Simulation summary

| Crystal | Space group | Case | observed | Theory | Remark | Result |
|---|---|---|---|---|---|---|
| monoclinic Ir$_2$PtNiSi$_4$ | No. 6 | - | - | AM05 | - | enthalpy of formation -0.74 eV per atom |
| Sn3PtS7Se | R3m | - | - | PET-OMAD-S (machine-learned potential) | - | elastic tensor component C$_{44}$ 23.90 GPa; Poisson's ratio (Hill) 0.244; polycrystalline P-wave velocity 3.638 km/s; transverse acoustic velocity v$_T$ in polycrystalline form 2.116 km/s; θ$_D$ from elastic constants 246.4 K |
| tetragonal BaSrH$_4$ | No. 123 | - | - | GGA-PBEsol | - | electron band mass 0.48 m0 |
| orthorhombic CdZnSeTe | No. 25 | under biaxial strain of -1.6% in the (100) plane | - | SevenNet-l3i5+D3(BJ) (machine-learned potential) | - | strain energy 3.592 meV/atom; direction-averaged in-plane stress σ$_{ip}$ (positive for tension) -1.266 GPa |
| rhombohedral LiSbTe$_2$ | No. 166 | - | - | PET-MAD-S 1.6 (machine-learned potential) | - | enthalpy of formation -0.51 eV per atom |
| Sb2SSeTe | R3m, rhombohedral | - | - | PBE+D3(BJ) | - | electron band mass 0.30 m0 |
| cubic SrTiO3 | Pm-3m | +3% uniaxial strain along [111] | unstrained SrTiO3 (cubic perovskite, Pm-3m): smallest direct gap = 3.77 eV (single crystal, 300 K, spectroscopic ellipsometry) | PBE0 | - | calculated direct gap E$_g$,dir 4.194 eV |
| trigonal BiSbTe$_2$ | No. 156 | - | - | PBE0@PBE | doubtful: the step to a band edge, which was taken from another method's bands, may not hold here | calculated VBM–CBM gap 0.43 eV |
| trigonal In$_3$GaSe$_4$ | No. 156 | under biaxial strain of -2% in the (10-10) plane | - | PBE+D3(BJ) | - | V/N 27.2 Å^3/atom |
| hexagonal TiS | No. 187 | under uniaxial strain of +2% in the [0001] direction | - | GFN1-xTB (tight binding) | without LO-TO splitting | top zone-centre optical mode 280 cm⁻¹ |
| tetragonal Hf$_2$ZrTiO$_8$ | No. 111 | under biaxial strain of -1.5% in the (001) plane | - | GGA-PBE | - | lattice strain perpendicular to the (001) planes 1.311 % |
| orthorhombic GeO$_2$ | No. 56 | under biaxial strain of +1.5% in the (001) plane | - | r²SCAN | doubtful | hole effective mass m$_h$* harmonically averaged over directions 2.698 m0 |